Computed values

* 3C-SiC(110) slab, 15.4 Å film with H-terminated surfaces: rVV10 electron affinity 3.36 eV
* ordered Sn0.5Ge0.5O2(001) slab (P-421m), t_film = 12.2 Å: PBEsol electron affinity 5.83 eV
* scheelite-type HfSiO4 (I41/a), (001) surface, 10.5 Å film: HSE06@PBE electron affinity 2.21 eV
* hexagonal CdTe(10-10) slab, t_film = 8.1 Å: AM05 electron affinity 3.83 eV [experimental value: CdTe (F-43m): electron affinity = 4.28 eV (p-type)]
* Li2SiO3(110) slab (Cmc21), t_film = 9.2 Å: r2SCAN electron affinity 2.08 eV
* BiSi2NbO8(100) slab (I-4m2), t_film = 10.2 Å: r2SCAN electron affinity 4.67 eV
* SnSSe (P63mc), sheet, 2 layers: r2SCAN+D3(BJ) (remark: doubtful) electron affinity 5.69 eV
* TiO2-II (Pbcn), (100) surface, 11.3 Å film: WC electron affinity 5.26 eV [experimental value: TiO2 (rutile, P42/mnm): electron affinity = 4 eV (single crystal, vacuum-reduced n-type, derived using Au work function 4.9 eV, Au Schottky barrier height)]
* zircon-type BiVO4(110) slab, t_film = 7.8 Å: HSE06 electron affinity 4.98 eV
* AlGa2As3 (P3m1), (11-20) surface, 10.0 Å film: r2SCAN+D3(BJ) electron affinity 4.23 eV
* cubic PbF2(111) slab, t_film = 10.4 Å: rSCAN electron affinity 2.42 eV
* In3AlGa2P3As3(10-10) slab (P31m), t_film = 6.2 Å: HSE06@PBE electron affinity 4.19 eV
* LaTaN2O(110) slab (Fmmm), t_film = 5.6 Å: PBEsol electron affinity 2.10 eV
* Si2N2O(010) slab (Cmc21), t_film = 11.1 Å: PBE electron affinity 3.54 eV
* SnO2, atomically thin sheet: r2SCAN electron affinity 5.34 eV
* ordered Hg0.5Zn0.5Se(11-20) slab (P3m1), t_film = 8.3 Å: PBEsol electron affinity 4.41 eV
* ordered InP0.6As0.4(100) slab (I-4m2), t_film = 4.3 Å: PBE electron affinity 3.61 eV
* B-Ta2O5 (C2/c), (001) surface, 8.0 Å film: PBEsol electron affinity 5.38 eV [experimental value: Ta2O5 (phase not stated): electron affinity = 3.2 eV]
* CdHgSSe (R3m), (11-20) surface, 6.5 Å film: r2SCAN electron affinity 4.29 eV
* Ga2AlBi3(100) slab (I-4m2), t_film = 4.5 Å: PBE electron affinity 3.76 eV
* CdS(11-20) slab (P63/mmc), t_film = 11.5 Å: PBE electron affinity 4.89 eV [experimental value: CdS (P63mc): electron affinity = 4.5 eV (approximate value)]
* Ca2OsH6(111) slab (Fm-3m), t_film = 16.5 Å: PBE electron affinity 1.17 eV
* InGaTe2, sheet: HSE06 electron affinity 3.58 eV
* wurtzite InAs(10-10) slab (P63mc), t_film = 7.4 Å: PBEsol electron affinity 4.12 eV [experimental value: InAs (F-43m): electron affinity = 4.9 eV]